| compound | space group | case | functional | calculated lowest direct band-gap energy E_dir [eV] | expt. |
|---|---|---|---|---|---|
| Si₂AsP | - | isolated sheet, +2% biaxial strain in its plane | HSE06@PBE | 2.415 | - |
| GeBi2Sb2Te7 | P-3m1 | - | rev-vdW-DF2 | 0.247 | - |
| metacinnabar (HgS) | - | - | PBE0 | 0.538 | HgS (F-43m): optical gap 0.54 eV (film, absorption edge from transmission and reflection) |
| InGaAl₂P₄ | Cm, #8 | -4.5% biaxial strain in the (001) plane, other dimensions held | HSE06@PBE | 2.309 | - |
| ZrSnO4 | C2 | - | HSE06@PBE | 4.380 | - |
| PbSi₃C₄ | Pmm2, #25 | - | PBE+D3(BJ) | 1.100 | - |
| Sn2GeSiO8 | C2 | +3% uniaxial strain along [100], other dimensions held | DFT-PBEsol | 2.669 | - |
| HfZrCl8 | P2 | +3% biaxial strain in the (001) plane | HSE06@PBE | 5.297 | - |
| defect chalcopyrite HgGa₂Se₄ | I4̄, #82 | -1% biaxial strain in the (001) plane | PBE0@PBE | 2.465 | unstrained HgGa2Se4 (thiogallate, I-4): smallest direct gap 1.95 eV (300 K, optical) |
| Zn₃CdS₂SeTe | Cm, #8 | +1% biaxial strain in the (001) plane | DFT-r2SCAN | 0.928 | - |
| Mg₅ZnO₆ | C2/m, #12 | -2.4% uniaxial strain along [100] | DFT-PBEsol | 3.950 | - |
| HfZrO₄ | Pmmn, #59 | +2% uniaxial strain along [010] | DFT-PBE | 4.109 | - |